{"compound": "CoAg2Cu(11-20)", "space_group": "R3m", "system": "6.8 Å film", "method": "HSE", "remark": "doubtful: it includes the strain energy of another functional's geometry", "surface energy [J/m2]": 0.95}
{"compound": "Sn3GeTe4", "space_group": "Amm2", "method": "r2SCAN+rVV10", "density of states within about 0.4 eV of the Fermi level [states/eV per atom]": 0.246, "energy of mixing from GeTe and SnTe in the I4/mmm structure [meV/atom]": 10.17}
{"compound": "LiNi2Si", "space_group": "Fm-3m", "method": "PBEsol+DMFT", "largest lasting moment of a d shell in the paramagnet [μB]": 0.079, "largest instantaneous moment of a d shell [μB]": 0.955}
{"compound": "Ag2Mo2O7", "space_group": "P-1", "system": "Mg-for-Ag substitution (Mg_Ag) (5-fold site), 1 in 8", "method": "r²SCAN", "lattice constant a [Å]": 6.011, "lattice constant b [Å]": 7.591, "lattice constant c [Å]": 7.512, "mean distance from the doped site to its 5 nearest neighbours [Å]": 2.077, "change in volume per atom [%]": 0.144}
{"compound": "KAg2PSe4(100)", "space_group": "I-42m", "system": "10.3 Å film", "method": "MS0", "calculated smallest direct gap [eV]": 1.378}
{"compound": "A15 Mo3Ge", "system": "Pt-for-Mo substitution (Pt_Mo), 1 in 24", "method": "r²SCAN", "lattice constant a [Å]": 4.939, "mean distance from the doped site to its 14 nearest neighbours [Å]": 2.888, "change in volume per atom [%]": 0.290}
{"compound": "KCuO2", "system": "(100) film, about 9 Å thick, with Rb for the outermost K", "method": "HISS", "electron affinity [eV]": 2.07}
{"compound": "15R-ZnS", "space_group": "R3m", "system": "Nb substituting for Zn (site 4 of 5), 6.67% Nb", "method": "B3PW91", "calculated widest gap near the Fermi level [eV]": 1.217, "net spin moment of the cell [μB]": 3, "largest spin moment on one atom [μB]": 1.864, "experiment": "undoped ZnS (β, F-43m): band gap = 3.54 eV (300 K)"}
{"compound": "Ti2NAs", "space_group": "R3m", "system": "neutral vacancy on the As sublattice (V_As), 28-atom cell, from the pure elements", "method": "r2SCAN+SOC", "remark": "doubtful: it includes the strain energy of another functional's geometry", "formation energy [eV]": 2.22}
{"compound": "SrMg9Y2", "space_group": "C2/m", "system": "Cd-for-Mg substitution (Cd_Mg) (site 2 of 3), 1 in 27", "method": "r²SCAN", "density of states within about 0.4 eV of the Fermi level [states/eV per atom]": 0.730}
{"compound": "ordered TaNiGe0.5Si0.5(010)", "space_group": "Pmc2_1", "system": "14.1 Å film", "method": "GGA-PBEsol", "work function [eV]": 4.33}
{"compound": "CaMg3", "space_group": "P63/mmc", "method": "HSE", "density of states within about 0.2 eV of the Fermi level [states/eV per atom]": 0.494}
{"compound": "LiI", "space_group": "Fm-3m", "system": "(110) surface, 6.3 Å film", "method": "GW (G₀W₀@r2SCAN)", "calculated smallest direct gap [eV]": 6.062, "experiment": "bulk LiI (Fm-3m): optical gap = 5.94 eV (lowest exciton peak)"}
{"compound": "ordered Hg0.4Zn0.6Se0.6Te0.4", "space_group": "Cm", "method": "r²SCAN", "formation energy [eV/atom]": -0.50}
{"compound": "ordered Ba0.5Sr0.5SeO3", "space_group": "R-3", "system": "Sb-for-Se substitution (Sb_Se), 1 in 8", "method": "GGA-PBEsol", "net spin moment of the cell [μB]": 1}
{"compound": "Mg3YCu8", "space_group": "Cm", "system": "Ni-for-Cu substitution (Ni_Cu) (site 1 of 4), 1 in 24", "method": "GGA-PBEsol", "density of states within about 0.4 eV of the Fermi level [states/eV per atom]": 0.464}
{"compound": "Mg5Rh4Ga2", "space_group": "P-1", "method": "v2-sregTM", "calculated band gap [eV]": 0.00}
{"compound": "La2CuAl6Si4", "space_group": "R-3m", "method": "GGA-PBEsol", "density of states within about 0.4 eV of the Fermi level [states/eV per atom]": 0.298}
{"compound": "beta-BiNbO4", "system": "Mo-for-Nb substitution (Mo_Nb) (site 2 of 2), 1 in 4", "method": "GGA-PBEsol", "substitution energy [eV]": 3.01}
{"compound": "TiAg2Cu3Al4", "space_group": "Cm", "method": "TM", "density of states within about 0.4 eV of the Fermi level [states/eV per atom]": 0.509}
{"compound": "Chevrel-phase Mo3Se4", "system": "Au-for-Mo substitution (Au_Mo), 1 in 12", "method": "rev-vdW-DF2", "calculated gap between filled and empty levels [eV]": 0.000}
{"compound": "HfPt3S8", "space_group": "C2/m", "system": "nanosheet, 1 layer", "method": "DFT-LDA", "electron affinity [eV]": 5.40}
{"compound": "AuSn4", "system": "(010)-oriented film, about 12 Å thick", "method": "GGA-PBEsol", "lattice constant a [Å]": 6.490, "lattice constant b [Å]": 6.523, "mean distance to the nearest neighbour [Å]": 2.832, "height between the outermost atoms [Å]": 8.729}
{"compound": "ordered InTe0.5S0.5", "system": "Se-for-S substitution (Se_S) in a sheet, 1 in 9", "method": "HSE12", "remark": "doubtful", "electron affinity [eV]": 4.35}
{"compound": "orthorhombic Ba2SiO4", "space_group": "Pnma", "system": "Ga substituting for Si, 1 in 4", "method": "AM05", "net spin moment of the cell [μB]": 0.987, "largest spin moment on one atom [μB]": 0.291}
{"compound": "Mn3FePdNi5", "space_group": "Pmm2", "method": "GGA-PBEsol", "bulk modulus [GPa]": 157}
{"compound": "BaScCuTe2Se", "space_group": "Cmc2_1", "method": "r²SCAN", "calculated band gap [eV]": 0.56}
{"compound": "HfNbNiSi2", "space_group": "C2/m", "method": "GGA-PBEsol", "elastic Debye temperature [K]": 467.8}
{"compound": "ZrAu6Ag", "space_group": "C2/m", "system": "neutral vacancy on the Ag sublattice (V_Ag), 32-atom cell, from the pure elements", "method": "HSE", "remark": "doubtful: it includes the strain energy of another functional's geometry", "formation energy [eV]": 0.96}
{"compound": "RbYTlInI6", "space_group": "R3", "method": "HSE", "formation energy [eV/atom]": -1.30}
{"compound": "Mg2YSnN", "space_group": "P4/mmm", "system": "neutral Sn-on-Y antisite, 30-atom cell", "method": "GGA-PBEsol", "density of states within about 0.4 eV of the Fermi level [states/eV per atom]": 0.158}
{"compound": "YCu2Si2", "system": "(100)-oriented film, about 8 Å thick", "method": "OFR2", "density of states within about 0.2 eV of the Fermi level [states/eV per atom]": 0.421}